Within PBE, lead hafnate (PbHfO3) in No. 140 is found to have a volume of 14 Å³/atom. In experiments on PbHfO3 (Pbam), the volume is 14.10 Å³/atom (100 K, diffraction). Within PBEsol, BaSrZr2O6 in Pmm2 is found to have a volume of 14 Å³/atom. wurtzite ZnTe in P63mc was studied in PBE+D3(BJ), where its volume equals 28 Å³/atom. In the lab, it shows a volume of 27.59 Å³/atom (diffraction). Within LDA, AlBNAs in Pmm2 (at 4 GPa) is found to have a volume of 12 Å³/atom.